Simulation summary

| Compound | Space group | Method | Remark | Result | lab value |
|---|---|---|---|---|---|
| zinc gallate spinel | - | B3LYP | - | length of lattice vector a 8.410 Å | a = 8.323 Å (spinel) |
| Fe₂Mo₃O₈ | P6₃mc | MS2 | - | ΔHf -1.73 eV per atom | - |
| manganese bromide | P3̄m1 | RPBE | - | Mn spin magnetic moment ms 4.47 μB | ordered moment 5 μB (trigonal, for Mn, 1.35 K) |
| hcp technetium | P6₃/mmc | AM05 | - | compressional wave velocity vp 6.74 km s⁻¹; transverse sound velocity 3.60 km s⁻¹; characteristic Debye temperature Θ 497 K | longitudinal speed of sound 6220 m/s (hcp, polycrystal, 298 K), transverse speed of sound 3270 m/s (hcp, polycrystal, 298 K), Debye temperature 411 K (A3) |
| rhodochrosite (manganese(II) carbonate) | - | vdW-DF3-opt2 | - | atomic volume 10.1 A^3/atom | volume 10.29 Å³/atom (295 K, diffraction) |
| bismuth telluride chloride | P6₃mc | PBEsol | - | atomic volume 32.8 A^3/atom | - |
| spinel mercury chromium selenide | - | HSE06+D3 | D3 may have made this false | length of lattice vector a 10.645 Å | a = 10.753 Å (spinel, 298 K) |
| green phase BaYb₂CuO₅ | - | B3LYP | - | ΔHf -2.71 eV per atom | - |
| monteponite (cadmium(II) oxide) | - | vdW-DF-cx | - | atomic volume 13.0 A^3/atom | volume 12.95 Å³/atom (diffraction) |
| beta-AgI | P63mc | r2SCAN+D3 | - | atomic volume 34.8 A^3/atom | volume 34.03 Å³/atom (diffraction) |
| CsCl-type YAg | - | r2SCANh | - | ΔHf -0.31 eV per atom | formation enthalpy -53.6 kJ/mol |
| CaZn₂ | Imma | r2SCAN+rVV10 | - | bulk modulus K 52 GPa | - |
| Cu₂MnIn | Fm3̄m | optB86b-vdW | - | atomic volume 14.5 A^3/atom | volume 15.02 Å³/atom (diffraction) |
| monoclinic CaSi₂O₅ | - | r2SCAN+D3, Reuss's bound, as under hydrostatic pressure | - | bulk modulus K 178 GPa | bulk modulus 178.2 GPa (titanite A2/a, isothermal, A2/a phase stable above about 0.2 GPa, K' fixed at 4, high-pressure X-ray diffraction) |
| hcp scandium | - | B3LYP | - | isotropic shear modulus 37.5 GPa; Young's modulus of a randomly oriented polycrystal 92.5 GPa; aggregate Poisson's ratio 0.234; C11 109 GPa; C12 46.2 GPa; C13 20.6 GPa | shear modulus 29.1 GPa (α, close-packed hexagonal, 300 K), Young's modulus 75.2 GPa (α, hcp, 300 K), Poisson's ratio 0.279 (α), C11 99.3 GPa (α, hcp, 300 K), C12 44.8 GPa (single crystal, 300 K), C13 29.4 GPa (hcp, single crystal, 298 K) |
| bismuth zinc oxyborate | Pba2 | rev-vdW-DF2 | - | bulk modulus K 101 GPa | - |
| calcite-type VBO3 | R-3c | revTPSS | - | atomic volume 9.0 A^3/atom | volume 8.64 Å³/atom (diffraction) |
| rutile-type chromium dioxide | - | PBE | - | compressional wave velocity vp 8.98 km s⁻¹; transverse sound velocity 4.94 km s⁻¹; characteristic Debye temperature Θ 757 K | - |
| EuIr₂Si₂ | I4/mmm | optB86b-vdW | - | compressional wave velocity vp 4.94 km s⁻¹; transverse sound velocity 2.94 km s⁻¹; characteristic Debye temperature Θ 375 K | Debye temperature 270 K (single crystal, calorimetric, low-temperature specific heat) |
| copper thiocyanate | Pbca | MS2 | - | ΔHf 0.28 eV per atom | - |
| L12 YPd3 | Pm-3m | revPBE | - | net spin moment 0.00 Bohr magnetons per atom | - |
| α-cesium lead trichloride | - | PBEsol | - | isotropic shear modulus 10.0 GPa; Young's modulus of a randomly oriented polycrystal 26.4 GPa; aggregate Poisson's ratio 0.322; C11 58.5 GPa; C12 8.0 GPa; C13 8.0 GPa | shear modulus 5.67 GPa (cubic perovskite, single crystal, 323 K, isotropic Hill average from single-crystal elastic constants, ultrasonic pulse), Poisson's ratio 0.373 (cubic perovskite, 323 K, Hill average of single-crystal constants, pulse ultrasonic elastic constants) |
| La₃LuSe₆ | Pnnm | BEEF-vdW | - | ΔHf -2.01 eV per atom | - |
| CePt | Cmcm | optB86b-vdW | - | ΔHf -1.04 eV per atom | formation enthalpy -207.6 kJ/mol (298 K, high temperature calorimetry) |